Within HSE06 hybrid DFT, Ag2ZnGeSe4 (Pmn2_1) is found to have a calculated smallest direct gap of 1.011 eV.

Within sX-LDA, selenium disulfide (P-3m1) is found to have a calculated smallest direct gap of 0.908 eV.

Within r2SCAN50, InAl5As3P3 (P3m1) (at 1.5 GPa) is found to have a calculated smallest direct gap of 4.608 eV.

Within HSE06 hybrid DFT, Cs2Rb2KCuSb2 (R-3m) ((10-10) in-plane biaxial strain of -1%) is found to have a calculated smallest direct gap of 1.504 eV, a strain energy of 0.762 meV per atom and a mean in-plane stress σ_∥ (positive = tensile) of -0.263 GPa.

Within r2SCAN+D4, C6H6S6 (P21/c) (+2.4% uniaxial strain along [010], other dimensions held) is found to have a calculated smallest direct gap of 2.573 eV.

Experimentally, SnO2 (P42/mnm) has a band gap of 3.59 eV. tin dioxide (I4/m) was studied in evGW0@r2SCAN, where its calculated smallest direct gap equals 4.230 eV.

silver zinc tin sulfide (I-42m) (at p = 3 GPa) was studied in HSE06 hybrid DFT, where its calculated smallest direct gap equals 1.507 eV.

Within HSE06 hybrid DFT, K2O8IBr (I-4m2) is found to have a calculated smallest direct gap of 4.616 eV.

Within M06-SX, Rb2ZnCdAs2 (P-4m2) is found to have a calculated smallest direct gap of 0.677 eV.

Within HSE06+D3(BJ), In4S2Se3Te (Pm) is found to have a calculated smallest direct gap of 1.090 eV and a median energy of optical transitions of 4.875 eV.

Mg3Al2O6 (R3m) was studied in LMBJ, where its calculated smallest direct gap equals 6.001 eV.

Within DFT-LDA, Ba3SrPb2O8 (Amm2) (cell parameters taken from Ba3SrSn2O8) is found to have a calculated smallest direct gap of 1.544 eV.

Within HSEsol, Pb3SnS2Se2 (Pmm2) (uniaxially strained by +0.5% along [100]) is found to have a calculated smallest direct gap of 0.298 eV.

C6H16ClIN2Zn (C2/c) (at p = 3 GPa) was studied in HSEsol, where its calculated smallest direct gap equals 5.941 eV.

Within DSH, TlNbO4 (P2/c) is found to have a calculated smallest direct gap of 4.330 eV.

Within r2SCAN+D3(BJ), Sr3Bi2S6 (R-3m) (cell parameters taken from Sr3Bi2Se6) (remark: doubtful: a control may not isolate what it is meant to, or may not be quite as described) is found to have a calculated smallest direct gap of 1.732 eV.

As measured, Bi2O3 (β, tetragonal, P-421c) has a band gap of 2.58 eV. Within CAM-B3LYP, epsilon-bismuth oxide (Pccn) is found to have a calculated smallest direct gap of 6.087 eV.

Within WC, Tl2Li2SeTe (P4mm) (cell parameters taken from K2Li2SeTe) is found to have a calculated smallest direct gap of 1.162 eV.

Within SCC-DFTB+LJ (tight binding), C24H16S2 (P2_1/c) (at p = 1.5 GPa) is found to have a calculated smallest direct gap of 2.014 eV.

Cu4ZrSnS6 (Cm) was studied in revM11, where its calculated smallest direct gap equals 5.836 eV.

Within HSE06 hybrid DFT, Zn4HgSeTe4 (P1) is found to have a calculated smallest direct gap of 1.588 eV.

Within DFT-LDA, C4H5ClN2O4 (P2_1/c) (at p = 3 GPa) is found to have a calculated smallest direct gap of 2.958 eV.

In the lab, Be3N2 (Ia-3) shows a band gap of 3.8 eV (film, ellipsometry). Be3N2 (P63/mmc) (-1.5% biaxial strain in the (0001) plane) was studied in DD-r2SCANH, where its calculated smallest direct gap equals 7.110 eV.

Within r2SCAN0, BiSb3S3Te3 (Pm) is found to have a calculated smallest direct gap of 1.214 eV.